First-principles data

formula  space group  case  theory  remark  result  experiment
K₂RbSc₃S₆  Cm  -  PBEsol  -  theoretical direct gap E_g,dir 2.277 eV  -
ZnS  R3m  +1.5% biaxial strain in the (0001) plane  LDA  -  average volume per atom 19 Å^3/atom  unstrained ZnS (4-layer polytype, P63mc): volume = 19.81 Å³/atom (diffraction)
Ag₂SrSnCl₆  R3  -  r²SCAN  without LO-TO splitting  highest optical phonon frequency at Γ 219 cm-1  -
ScTiCo₄  F4̄3m  lattice fixed to that of ScHfCo₄  r²SCAN  doubtful  electronic density of states near the Fermi level (within about 0.2 eV) 0.868 states/eV per atom; spin polarisation in the vicinity of the Fermi level -30.29 %; maximum local spin moment 1.512 Bohr magnetons  -
HfZr₃N₄  Pm3̄m  -  PET-OMat-S (machine-learned potential)  without LO-TO splitting  highest optical phonon frequency at Γ 474 cm-1  -
Hg₂AgAlTe₄  I4̄2m  -  LDA  -  heat of formation -0.2 eV atom⁻¹  -
CaWO₄ (calcium wolframate)  P2/c  -  PBEsol  -  lowest q = 0 optical phonon frequency ν_opt (minus sign if imaginary) 78.54 cm-1  -
MgZnO₂  C2/m  -3% uniaxial deformation along [010]  PBEsol  -  average volume per atom 9 Å^3/atom  -